First-principles data

compound  space group  system  method  volume [Å³/atom]  observed
CuAlSe2  P42/m  -  PET-OMAD-S (machine-learned potential)  24.6  CuAlSe2 (I-42d): volume = 21.54 Å³/atom (diffraction)
PdCuAsO  P4/nmm  -  MACE-MPA-0 (machine-learned potential)  17.1  -
Nb4Rh4Sn3Sb  P-43m  -  r2SCAN+rVV10  19.4  -
Ga4NP2As  Pmm2  -  PET-OMat-S (machine-learned potential)  18.9  -
Fr4Au4Se3S  Imm2  at 1.5 GPa  r²SCAN  34.9  -
WPdNi  Cmcm  -  r²SCAN  13.5  -
Zn2SnSe4  P-42m  -  r²SCAN  25.6  -
BaN2  C2/c  -  r2SCAN-L  18.3  volume = 18.39 Å³/atom (295 K, diffraction)
AgTaCl6  R-3  at 1 GPa  r²SCAN  24.0  -
MgRh2NiC  P4/mmm  -  vdW-DF-cx  12.4  -
Ga2O3  Pbcn  -  PET-MAD-S 1.6 (machine-learned potential)  9.4  Ga2O3 (C2/m): volume = 10.44 Å³/atom (273 K, diffraction)
tetragonal GeP  -  -  HSE06  17.6  GeP (C2/m): volume = 20.75 Å³/atom (90 K, diffraction)